Calculated properties

According to r²SCAN+D4, tetradymite-type Sb<sub>2</sub>Te<sub>2</sub>Se (R-3m) (remark: without spin-orbit coupling) has a computed electronic band gap of 0.2 eV. Measurements on it find a band gap of 0.34 eV (296 K, optical transmission).

At the r²SCAN+rVV10 level, W2Te3 (P-1) shows a computed electronic band gap of 0.0 eV.

According to r2SCAN, Ti<sub>8</sub>C<sub>3</sub>N (P6<sub>3</sub>mc) has a computed electronic band gap of 0.0 eV.

At the r²SCAN+rVV10 level, Zr2N2Te (P-3m1) shows a computed electronic band gap of 0.0 eV.

At the r2SCAN level, Fe<sub>4</sub>CoNiPd<sub>2</sub>Al<sub>8</sub> (I4/mmm) shows a computed electronic band gap of 0.0 eV.

According to r2SCAN, CdMoS2 (P-6m2) has a computed electronic band gap of 0.0 eV.

At the HSE06 level, BiNi2MoO4NF2 (Cm) shows a computed electronic band gap of 3.0 eV.

According to r2SCAN, MoGa<sub>2</sub>Si (P1) has a computed electronic band gap of 0.0 eV.